Simulation summary

cobalt (space group Fm-3m, no. 225) | DFT (PBEsol) | volume: 10 Å³/atom [expt.: volume 11.13 Å³/atom (291 K, diffraction)]
Sr3Ir2NiO9 (space group P63/mmc, no. 194) | DFT (r2SCAN) | largest spin moment on one atom: 1.730 μB
CrV3O6 (space group R3m, no. 160) | DFT (PBE) | density: 2.665 g/cm³ | mean distance to the nearest neighbour: 1.749 Å | lattice constant a: 6.017 Å | lattice constant c: 17.94 Å | mean distance from the Cr site to its 3 nearest neighbours: 1.790 Å
HfTa (space group Cmmm, no. 65) | DFT (PBE) | density of states within about 0.2 eV of the Fermi level: 1.696 states/eV per atom
NbTaCSi (space group R3m, no. 160) | DFT (PBEsol) | volume: 14 Å³/atom
Ge4SSe2Te (space group Pm), +2% biaxial strain in the (001) plane, other dimensions held | HSE06@PBE | calculated band gap: 1.3 eV
zinc telluride (space group P63mc, no. 186), +2% isotropic strain within the (0001) plane | DFT (PBEsol) | energy relative to the unstrained cell: 7.251 meV/atom | mean in-plane stress, positive in tension: 2.046 GPa
Pb5SSe2Te2 (space group R3m) | optB88-vdW (remark: doubtful) | hole mass (harmonic mean over directions): 0.143 m_e
LaNi2Si3 (space group P6/mmm, no. 191), +1.6% isotropic strain within the (0001) plane | DFT (PBEsol) | volume: 15 Å³/atom
VMoC (space group P3m1, no. 156), -0.5% isotropic strain within the (11-20) plane | DFT (r2SCAN) | density of states within about 0.2 eV of the Fermi level: 0.466 states/eV per atom | mean Fermi velocity: 4.880 10⁵ m/s | energy relative to the unstrained cell: 1.120 meV/atom | mean in-plane stress, positive in tension: -2.923 GPa
FePt2Ni (space group P4/mmm, no. 123) | DFT (PBE) | volume: 14 Å³/atom
ScTiN2 (space group P4/mmm), P4/mmm order with 67% unlike pairs | DFT (PBEsol) | density of states within about 0.4 eV of the Fermi level: 0.281 states/eV per atom | energy relative to the P4/mmm order with 22% unlike pairs: 4.248 meV/atom
antifluorite sodium oxide, uniaxial strain ε = +1.2% along [111] | PET-OMat-S+D3(BJ) (machine-learned potential) | volume: 14 Å³/atom [expt.: unstrained Na2O (Fm-3m): volume 14.25 Å³/atom (diffraction)]
W2Se3Te (space group P3m1), -3% uniaxial strain along [11-20] | optB88-vdW (remark: doubtful) | electron effective mass: 0.53 m_e
tetragonal lead titanate | DFT (PBE) | volume: 14 Å³/atom [expt.: volume 12.67 Å³/atom (158 K, diffraction)]
Sn2ScIn (space group Fm-3m, no. 225) | DFT (PBE) | density of states within about 0.2 eV of the Fermi level: 1.083 states/eV per atom
Na3H6TaO7 (space group R3, no. 146), +2.4% isotropic strain within the (0001) plane | DFT-LDA (remark: doubtful) | hole mass (harmonic mean over directions): 5.334 m_e
HfSnSi2O8 (space group I-4m2) | MACE-MPA-0 (machine-learned potential) (remark: without LO-TO splitting) | highest zone-center phonon: 963 cm-1
platinum monobismuthide (space group Pm-3m, no. 221) | optB88-vdW | density of states within about 0.2 eV of the Fermi level: 0.454 states/eV per atom | shear modulus (Hill average): 19.25 GPa | Young's modulus (Hill average): 54.35 GPa | energy relative to the P63/mmc structure: 236.3 meV/atom | Poisson's ratio (Hill average): 0.412 | longitudinal speed of sound in a polycrystal: 2.943 km/s
Ga2AsSb (space group P-4m2) | DFT (PBE) | density of states within about 0.2 eV of the Fermi level: 0.397 states/eV per atom
low cristobalite (silica) | DFT (PBE) | volume: 15 Å³/atom [expt.: volume 14.36 Å³/atom (301 K, diffraction)]
Ta3FeS6 (space group P6322, no. 182), uniaxial strain ε = -1% along [0001] | DFT (PBEsol) | calculated band gap: 0.0 eV [expt.: unstrained Ta3FeS6 (P6322): band gap 0 eV (metallic, no gap)]
SiGe (space group Cm, no. 8), -1.6% isotropic strain within the (010) plane | GFN1-xTB (tight binding) | volume: 23 Å³/atom
RuAuGe2 (space group Pmn21, no. 31) | DFT (PBE) | formation energy: -0.1 eV/atom
IrNi5Cu2Al8 (space group Cmmm, no. 65), uniaxial strain ε = +2.4% along [100] | DFT (PBEsol) | lattice constant a: 5.967 Å | lattice constant b: 8.125 Å | lattice constant c: 8.116 Å | density: 6.993 g/cm³ | mean distance to the nearest neighbour: 2.500 Å | shortest distance from Ni to its first shell of neighbours: 2.463 Å
Sn3SeTe2 (space group P-3m1, no. 164), -1.2% isotropic strain within the (0001) plane | DFT (PBEsol) (remark: without LO-TO splitting) | highest zone-center phonon: 145 cm-1
PtCoAl4 (space group P4/mmm, no. 123) | MACE-MPA-0 (machine-learned potential) | elastic constant C44: 49.21 GPa | Poisson's ratio (Hill average): 0.309 | longitudinal speed of sound in a polycrystal: 5.945 km/s | transverse speed of sound in a polycrystal: 3.124 km/s | elastic Debye temperature: 412.2 K
K2InGaSe4 (space group I-42m, no. 121) | DFT-LDA | lowest optical phonon at the zone centre (negative if imaginary): 69.83 cm⁻¹
MgZn4O5 (space group R3m, no. 160), +1.5% isotropic strain within the (0001) plane | DFT (PBE) | strain normal to the (0001) plane: -1.106 %
NaO3Br (space group P213, no. 198) | revPBE (remark: doubtful: it includes the strain energy of another functional's geometry) | formation energy: -0.4 eV/atom [expt.: formation enthalpy -342.8 kJ/mol]
RbCoF4 (space group Amm2, no. 38) | DFT (r2SCAN) | largest spin moment on one atom: 3.230 μB
vanadium nitride (space group I4/mmm, no. 139), lattice fixed to that of CrN | DFT (PBEsol) | density of states within about 0.4 eV of the Fermi level: 0.856 states/eV per atom | largest spin moment on one atom: 0.000 μB